Computed values

MnCo (Pm-3m), +3.6% biaxial strain in the (110) plane, other dimensions held / GGA-PBEsol (remark: without LO-TO splitting) / top optical phonon: 249 cm⁻¹
hexagonal InMgZn (P-62m, No. 189), on the lattice of MgZnAl / r²SCAN / resistivity at 300 K: 9.0 μΩ cm
tetragonal MgPt6Sn (P4/mmm, No. 123), on the lattice of MgPt6Al / r²SCAN / density of states within about 0.2 eV of the Fermi level: 0.618 states/eV per atom
orthorhombic barium silicide, -3% uniaxial strain along [010] / r²SCAN (remark: doubtful) / static permittivity: 17.1
hexagonal GeN2Nb4Si (P-6m2, No. 187) / GGA-PBEsol / energy of formation: -0.83 eV per atom
tetragonal FeSe2Zn (P-4m2, No. 115) / rVV10 (remark: not the ground state) / net moment: 0.99 μB per atom
orthorhombic AsCsKMg2Sb (Imm2, No. 44) / LDA / highest zone-centre vibration of the computed cell: 297.5 cm⁻¹ / energy of mixing from CsKMg2Sb2 and CsKMg2As2 in the P4mm structure: 10.01 meV/atom / hole mass (harmonic mean over directions): 0.496 m_e
monoclinic PdSeTe (P2_1/c, No. 14), +0.8% uniaxial strain along [010] / v2-sregTM / density of states within about 0.4 eV of the Fermi level: 0.542 states/eV per atom
orthorhombic CuC2N3 (copper(I) dicyanamide) (Cmcm, No. 63), +2% biaxial strain in the (010) plane / SevenNet-l3i5+D3(BJ) (machine-learned potential) (remark: doubtful: it relaxed to a cell whose proportions differ from the given one's by over 8%) / energy relative to the unstrained cell: 1.414 meV/atom / mean in-plane stress, positive in tension: 1.024 GPa
tetragonal Ag2AuSrY2 (I4mm, No. 107) / MACE-MPA-0 (machine-learned potential) / volume: 25.8 Å³ per atom
monoclinic Ba5SSeTe3 (Cm, No. 8), +1.8% shear strain between [001] and [010] / LDA / computed band gap: 1.47 eV
ZnSnAs2 (R3m) / LDA / volume: 24.2 Å³ per atom [lab value: ZnSnAs2 (I-42d): volume = 25.04 Å³/atom (diffraction)]
trigonal AlAs2NSb2 (P3m1, No. 156) / r2SCAN+SOC / energy of formation: 0.26 eV per atom
2H-niobium disulphide (P6_3/mmc, No. 194), -2.4% biaxial strain in the (0001) plane / LDA / density of states within about 0.2 eV of the Fermi level: 0.784 states/eV per atom / energy relative to the unstrained cell: 17.89 meV/atom / mean in-plane stress, positive in tension: -6.629 GPa
rhombohedral ordered Si0.5Ge0.5 (R-3m, No. 166), +2% biaxial strain in the (11-20) plane / r²SCAN / energy relative to the unstrained cell: 10.20 meV/atom / mean in-plane stress, positive in tension: 3.706 GPa
orthorhombic AlLaN4Sc2 (Pmmm, No. 47) / r²SCAN / computed band gap: 0.00 eV
monoclinic Ag2AuCl6Rb3 (C2/m, No. 12) / r²SCAN / computed smallest direct gap: 3.934 eV
K2NiF4-type Rb2MgF4 (I4/mmm) / PET-MAD-S 1.6 (machine-learned potential) / energy of formation: -3.39 eV per atom
tetragonal CuMg4Rh (I422, No. 97), +4.5% shear strain between [110] and [001] / optB88-vdW / computed band gap: 0.00 eV
orthorhombic Ba2GeO4 (dibarium germanate) (Ama2, No. 40) / r²SCAN (remark: doubtful: two programs disagree under PBEsol) / mean distance to the nearest neighbour: 1.992 Å
rhombohedral C2Mo3 (R-3c, No. 167) / r²SCAN / lattice constant a: 5.160 Å / lattice constant c: 15.21 Å / density: 8.862 g/cm³ / mean distance to the nearest neighbour: 2.097 Å
Hf2Zr2CN3 (P-3m1) / SevenNet-0 (machine-learned potential) / shear modulus (Hill average): 103.0 GPa / Young's modulus (Hill average): 272.1 GPa / elastic constant C11: 396.2 GPa / elastic constant C12: 191.2 GPa / elastic constant C13: 169.5 GPa / elastic constant C33: 435.2 GPa
monoclinic H2RbSi (C2, No. 5) / r²SCAN / computed smallest direct gap: 2.605 eV
tetragonal CrRuTaZr (P4mm, No. 99) / r²SCAN (remark: without LO-TO splitting) / top optical phonon: 264 cm⁻¹